According to DFT-HSE06, cubic antiperovskite Ca3SiO has a calculated VBM–CBM gap of 0.47 eV. Measurements on Ca3SiO (Pnma) find a band gap of 0.87 eV (powder, diffuse reflectance).
At the DFT (LDA) level, ZnNi2Fe2Ta in P-4m2 (superlattice with a 2 + 2 repeat) shows a net magnetic moment μ of 0.14 Bohr magnetons per atom.
According to PET-OMAD-S (machine-learned potential), HgAgHf4N2 in P-6m2 (superlattice with a 1 + 1 repeat) has an average volume per atom of 15.8 Å^3/atom.
According to DFT-r2SCAN, Cs2BaSrSb2 in Pmma (2 + 2 superlattice) has a harmonic mean of the directional hole effective masses of 1.430 m_0.